DFT results

formula	space group	system	method	remark	result	experiment
C₂BiO₃	C2/m	-2.4% equibiaxial strain in (100)	r2SCAN+D3(BJ)	-	cell volume per atom 13.4 Å3/atom	-
Au3SbSe4	P-43m	-	r²SCAN	-	formation energy per atom 0.15 eV per atom	-
Ca₂H₂O₂ClBr	P3m1	-	GGA-PBEsol	without LO-TO splitting	highest Γ-point phonon frequency 3596 cm-1	-
zinc titanium nitride (ZnTiN₂)	I-42d	[001]–[100] shear strain: +2.25%	HSE	-	calculated smallest direct gap 3.704 eV	-
zirconium gold carbide (Zr₂AuC)	R-3m	-	MACE-MPA-0 (machine-learned potential)	-	elastic stiffness constant C44 73.22 GPa; isotropic Poisson ratio (VRH) 0.310; aggregate compressional wave velocity V_P 5.000 km s⁻¹; polycrystalline transverse sound velocity 2.625 km s⁻¹; Debye temperature (elastic) 338.4 K	-
Ta-Nb-W-Mo compound Ta₂NbWMo₂	Cmmm	-	HSE	-	formation energy per atom -0.15 eV per atom	-
B1 ScN	-	-	DFT-LDA	-	density of states within about 0.4 eV of the Fermi energy 0.042 states/eV per atom	-
AlB₃N₄	P-4m2	-	HSE06+BSE	-	refractive index n at 589 nm with electron-hole interaction 2.157	-
ThSeF2	Pmmn	on the lattice of ThSF2	GGA-PBEsol	without LO-TO splitting	highest Γ-point phonon frequency 423 cm-1	-
La₄S₂TeSeH₄	C2/m	+1.5% equibiaxial strain in (010)	GGA-PBEsol	-	calculated smallest direct gap 1.881 eV	-
calcium lead hafnium oxide (CaPbHf₂O₆)	Imm2	+2% equibiaxial strain in (100)	MVS	-	calculated band gap E_g 3.72 eV	-
gallium aluminum arsenide (GaAl₂As₃)	C222₁	-	DD-r2SCANH+SOC	-	calculated smallest direct gap 2.182 eV	-
Pt-Au-Al compound PtAu₂Al	I-4m2	-	vdW-DF-C09	-	min. optical phonon freq. at Γ (imag. as negative) 62.24 cm-1	-
Au-Sn compound AuSn₂	Pnnm	+4.5% equibiaxial strain in (010)	GGA-PBEsol	-	cell volume per atom 25.5 Å3/atom	unstrained AuSn2 (Pbca): volume = 23.88 Å³/atom (diffraction)
CaNi₂Si₂N	I4/mmm	-	r²SCAN	without LO-TO splitting	highest Γ-point phonon frequency 969 cm-1	-
Nb4Mn	I4/m	+2% biaxial strain in the (001) plane	GGA-PBEsol	-	cell volume per atom 16.4 Å3/atom	-